compound; space group; functional; computed bandgap energy E_g from HISS [eV]; computed HISS minimum direct gap minus fundamental gap [eV]; observed
CLi2Lu2O2; R-3m; HISS; 1.60; 0.30; -
CuS2Sc; P63mc; HISS; 2.29; 0.85; CuS2Sc (P3m1): band gap = 2.05 eV (powder, diffuse reflection spectroscopy)
chalcopyrite N2NaP; -; HISS; 6.94; 0.16; -
BeSiP2; I-42d; HISS; 2.21; 0.00; -
silicon diselenide (SiSe2); I-42d; HISS; 3.80; 0.08; SiSe2 (phase not stated): band gap = 2.4 eV
calcite-type aluminum orthoborate; R-3c; HISS; 9.08; 0.11; -
CuLaSe2; P3m1; HISS; 2.47; 0.43; -
AsMgPSn; I212121; HISS; 2.10; 0.00; -
ZnBeGe2N4; I-4; HISS; 4.72; 0.00; -
GaGeCN; R3m; HISS; 3.47; 0.29; -
NaSbTeO6; P321; HISS; 4.37; 0.06; -
BiNbO4; C2/c; HISS; 4.28; 0.09; BiNbO4 (phase not stated): band gap = 2.6 eV
GaGeN3Zn; P21; HISS; 3.80; 0.00; GaGeN3Zn (alloy, P63mc): band gap = 3.03 eV (diffuse reflectance)
GaN6P3; Fdd2; HISS; 5.24; 0.00; -
AgCu2S6Sc3; P31m; HISS; 2.59; 0.63; -
Al3N5SiZn; P2221; HISS; 4.86; 0.22; -